How well do first-principles methods describe CsRhF6 (R-3)?

Lattice constant c
- calculated, r²SCAN: 7.907 Å
- lab: 8.02 Å (powder XRD)

Lattice constant a
- calculated, r²SCAN: 7.812 Å
- lab: 7.81 Å (powder XRD)